We ran PET-OMat-S (machine-learned potential) on ordered In₀.₆₂₅Ga₀.₂₅Al₀.₁₂₅Sb [Amm2] and found that its Hill-averaged shear modulus GH is 20.47 GPa, its Young's modulus (Voigt–Reuss–Hill average) is 52.22 GPa, its ν_VRH is 0.276 and its estimated Vickers hardness (empirical correlation) is 3.091 GPa.
We ran r²SCAN on ordered Hf₀.₇₅Ti₀.₂₅N [P-1] (+1.5% biaxial epitaxial strain on (010), i.e. {110} referred to the cubic parent cell) and found that its density of states within about 0.4 eV of the Fermi energy is 0.373 states/eV per atom.
When the (010) surface of TaNbAsP [Imm2] (8.5 Å film) is calculated with GGA-PBE, the workfunction is 4.69 eV.
We ran r²SCAN on the (0001) facet of beta-Si₃N₄ (t_film = 4.4 Å) and found that its ionisation energy is 5.99 eV.
We ran PW91 on a neutral missing sodium atom (V_Na) in Na₂FeCoF₆ [C2/m] (30-site supercell, all Δμ = 0 relative to the elemental phases) (remark: doubtful: it includes the strain energy of another functional's geometry) and found that its defect formation energy is 1.88 eV.
We ran PET-OMAD-S (machine-learned potential) on YAgTe₂ [P-42₁m] and found that its volume is 28.2 Å³ per atom.
When ordered Mg₀.₅Zn₀.₅GeO₃ [R3] is calculated with r²SCAN, the calculated E_gap is 3.66 eV.
When the (100) facet of MnP-type NiGe (t_film = 10.7 Å) is calculated with GGA-PBEsol, the γ_surf is 2.05 J/m2.
When the (001) surface of GaTa4Se8 [F-43m] (10.3 Å film) is calculated with GGA-PBEsol, the workfunction is 4.52 eV.
We ran SevenNet-0+D3(BJ) (machine-learned potential) on ordered Sb₂S₀.₅Se₁.₅Te [Cm] (remark: without LO-TO splitting) and found that its highest optical phonon frequency at Γ is 218 1/cm.
When ordered W₀.₇₅Mo₀.₂₅Si₂ [P2/m] is calculated with GGA-PBEsol, the density of states within about 0.4 eV of the Fermi energy is 0.127 states/eV per atom.
We ran LDA on the (11-20) facet of ordered In₀.₄Al₀.₆Sb [R3m] (t_film = 6.7 Å) and found that its ionisation energy is 4.97 eV.
We ran GGA-PBEsol on cubic CaSnO₃ and found that its Hill-averaged shear modulus GH is 87.13 GPa, its Young's modulus (Voigt–Reuss–Hill average) is 221.6 GPa, its elastic constant C11 is 320.7 GPa, its elastic constant C12 is 81.96 GPa, its elastic constant C44 is 70.44 GPa and its ν_VRH is 0.271. In the lab, CaSnO3 (Pnma) shows a shear modulus of 88 GPa (powder, ultrasonic interferometry).
We ran GGA-PBE on a sheet of SiP and found that its cell length a is 3.537 Å, its b is 20.58 Å, its mean nearest-neighbour (NN) spacing is 2.283 Å, its vertical distance between the top and bottom atoms is 4.738 Å and its mean bond length at the P site for 3-fold coordination is 2.289 Å.
When the (110) surface of zinc-blende ZnSe [F-43m] (18.3 Å film) is calculated with GGA-PBE, the EA is 4.19 eV. As measured, the (110) surface of ZnSe (F-43m) has an electron affinity of 4.12 eV ((110) face, photoemission ionisation energy minus band gap).
When the (11-20) surface of MgHgO2 [P3m1] (6.7 Å film) is calculated with GGA-PBE (remark: doubtful: it includes the strain energy of another functional's geometry), the γ_surf is 0.70 J/m2.